DFT results

PBE+D3(BJ) gives SnReS3Se [P3m1] (+1.2% uniaxial strain along [0001]) a V/N of 20.4 Å³/atom. rVV10 predicts that ZrPbO3 [P4mm, #99] ((100) biaxial strain, ε = +2.4%) has a V/N of 15.5 Å³/atom. In experiments on unstrained ZrPbO3 (Pbam), the volume is 14.27 Å³/atom (100 K, diffraction). SevenNet-l3i5 (machine-learned potential) gives NbRu2Al [P4/mmm] a V/N of 14.8 Å³/atom. Experimentally, NbRu2Al (Fm-3m) has a volume of 14.43 Å³/atom (diffraction). PBE gives ZrCrTl [P63/mmc] a V/N of 20.3 Å³/atom. PBE+D3(BJ)+SOC gives PbLi [P-6m2, #187] a V/N of 22.6 Å³/atom. Experimentally, PbLi (R-3m) has a volume of 22.21 Å³/atom (diffraction). PBE gives thortveitite-type In2Ge2O7 [C2/m] (at 5 GPa) a V/N of 13.0 Å³/atom. As measured, In2Ge2O7 (C2/m) at ambient pressure has a volume of 12.73 Å³/atom (300 K, diffraction). GFN1-xTB (tight binding) predicts that Al7PAs6 [R3m, #160] has a V/N of 21.6 Å³/atom. r²SCAN predicts that GeSi5N8 [R-3m, #166] has a V/N of 8.5 Å³/atom. PET-MAD-S 1.6 (machine-learned potential) gives SiSn [R3m] a V/N of 27.2 Å³/atom. PET-OMat-S (machine-learned potential) predicts that Hg2Ga [P-62m] has a V/N of 24.7 Å³/atom. PBEsol predicts that Cd6S5Se [P3m1, #156] has a V/N of 25.4 Å³/atom. PBE+D3(BJ) predicts that ZrHfCl8 [P2, #3] ((001) biaxial strain, ε = +0.5%) has a V/N of 27.6 Å³/atom. LDA predicts that 2H-WS2 [P63/mmc] (+3% biaxial strain in the (0001) plane) has a V/N of 17.9 Å³/atom. Experimentally, unstrained WS2 (P63/mmc) has a volume of 17.68 Å³/atom (diffraction). r2SCAN+D3(BJ) gives Al6P5As [P-4m2, #115] a V/N of 20.7 Å³/atom. PBEsol gives Al6GaScN8 [Pm, #6] a V/N of 11.0 Å³/atom. EAM (force field) gives CuAu [Pm-3m, #221] a V/N of 14.5 Å³/atom. When CuAu (P4/mmm) is measured, the volume is 14.39 Å³/atom (diffraction).